Calculations on tantalum disulphide (TaS₂) in Fmm2, No. 42 (optimized from a Cmm2 structure) with LDA+SOC yield an E_form of -1.23 eV per atom. In the lab, TaS2 (phase not stated) shows a formation enthalpy of -84.6 kcal/mol (298 K).
With vdW-DF2, we obtain for cobalt distannide (CoSn₂) in I4/mcm, No. 140 (+1.6% (100) biaxial strain) a V/N of 21.4 Å^3/atom. Experimentally, unstrained CoSn2 (I4/mcm) has a volume of 18.42 Å³/atom (diffraction).
Calculations on BaNpO₃ in Pm3̄m, No. 221 with PBEsol yield a V/N of 16.6 Å^3/atom.
With r2SCAN, we obtain for dizinc titanate (Zn₂TiO₄) in P4₃22, No. 95 (+1.5% (001) biaxial strain) (remark: doubtful) a direction-averaged hole mass mh (harmonic mean) of 1.740 m_e.
With HSE06+D3, we obtain for C₇H₈N₄S in P2₁, No. 4 a lattice parameter a of 4.441 angstrom, a unit cell dimension b of 5.284 angstrom, a cell parameter along the c axis of 17.39 angstrom, a density of 1.471 g/cm3, a nearest-neighbor distance averaged over all atoms of 1.188 angstrom and a ∠(a, c) of the conventional cell of 94.09 deg.
With r2SCAN, we obtain for RuPtCuAl in F-43m (remark: doubtful; without LO-TO splitting) a highest Γ-point phonon frequency of 250 cm-1.
Calculations on PPt₃Sr₄ in Pmm2, No. 25 with r2SCAN yield a V/N of 26.8 Å^3/atom.
With PBEsol, we obtain for CoGeMn₂ in P4/mmm, No. 123 an elastic tensor component C12 of 163.2 GPa, an elastic tensor component C13 of 158.8 GPa, an elastic tensor component C33 of 318.0 GPa, an elastic tensor component C44 of 130.9 GPa, a max. atomic spin moment ms of 2.204 μB and a local orbital moment on the most magnetic species of 0.020 μB.